DFT results

Compound, Symmetry, Case, Theory, Mean atomic volume [A^3/atom], experiment
BaPbHfSnO6, "P4/mmm, tetragonal", "m/n superlattice, m = 2, n = 2", DFT-r2SCAN, 14.0, -
HfZr3C2N2, "Cmmm, orthorhombic", "m/n superlattice, m = 1, n = 1", DFT-PBEsol, 12.1, -
Si-I, -, -, GFN1-xTB (tight binding), 22.0, "volume 20.02 Å³/atom (298 K, diffraction)"
TiVGe2Si2, "F222, orthorhombic", "m/n superlattice, m = 1, n = 1", DFT-PBE, 14.4, -
C15 CaIr2, Fd-3m, -, DFT-PBEsol, 17.5, -
L10 NiPd, -, "m/n superlattice, m = 1, n = 1", DFT-PBE, 13.2, -
Li2FeO2, "P-3m1, trigonal", -, DFT-PBEsol, 8.5, -
InAlSb2, R3m, -, PET-OMAD-S (machine-learned potential), 31.8, -
K2ClI, "C2/m, monoclinic", -, DFT (LDA), 33.2, -
KGeSb, "P63mc, hexagonal", -, DFT-r2SCAN, 32.1, -
SrCaN, "P2/m, monoclinic", "m/n superlattice, m = 1, n = 1", DFT-PBEsol, 26.0, -
IrPt, R-3m, 1 + 1 superlattice, PW91, 15.1, -